Calculated properties

* Rb<sub>3</sub>CoNiO<sub>4</sub> (#63): PBE+U formation energy per atom -1.39 eV per atom
* In<sub>3</sub>Ga<sub>2</sub>AlN<sub>6</sub> (#156), uniaxial strain ε = -1.5% along [11-20]: GFN1-xTB (tight binding) V/N 14.9 Å³/atom
* VSn2 (Fddd): GGA-PBEsol calculated energy band gap 0.00 eV
* MnFe<sub>2</sub>Si (#166), -2% (11-20) biaxial strain: GGA-PBE (remark: doubtful) cell parameter along the c axis 9.503 angstrom, volumetric mass density 7.609 g/cc, average nearest-neighbor distance 2.357 angstrom, smallest first-neighbour distance of iron 2.357 angstrom, longest Fe–X distance (X = first-shell neighbor) 2.812 angstrom, ε<sub>⊥</sub> (normal to the (11-20) plane) 1.314 %
* Sr<sub>3</sub>Hf<sub>2</sub>O<sub>7</sub> (#139), using the Sr<sub>3</sub>Ti<sub>2</sub>O<sub>7</sub> cell parameters: r²SCAN electron effective mass m* 0.46 m0
* VSnS<sub>4</sub> (#65): PW91 V/N 21.5 Å³/atom
* CoPt<sub>2</sub>Ni (#25): EAM (force field) B<sub>0</sub> 219 GPa
* CdZnSSe (#25), external pressure of 0.5 GPa: GW (G0W0 from PBE) calculated energy band gap 1.84 eV [measured: Cd0.5Zn0.5S0.5Se0.5 (wurtzite, P63mc): band gap 2.45 eV (film, 300 K, optical transmission)]
* GeSc<sub>2</sub>Se<sub>2</sub>Te<sub>2</sub> (#119), uniaxial strain ε = +1.5% along [100]: PET-OMAD-S (machine-learned potential) energy relative to the unstrained structure 2.300 meV atom⁻¹, σ (uniaxial, tension positive) 1.872 GPa
* K<sub>2</sub>AgLuCl<sub>6</sub> (#225), external pressure of 2 GPa: r²SCAN calculated smallest valence-to-conduction band gap at the same k-point 4.686 eV
* ordered In<sub>0.5</sub>Ga<sub>0.5</sub>Se (#187): PBE0 calculated smallest valence-to-conduction band gap at the same k-point 1.956 eV
* B2 CoFe (Pm-3m), at 4.5 GPa: GGA-PBE V/N 11.3 Å³/atom [measured: CoFe (Pm-3m) at ambient pressure: volume 11.66 Å³/atom (diffraction)]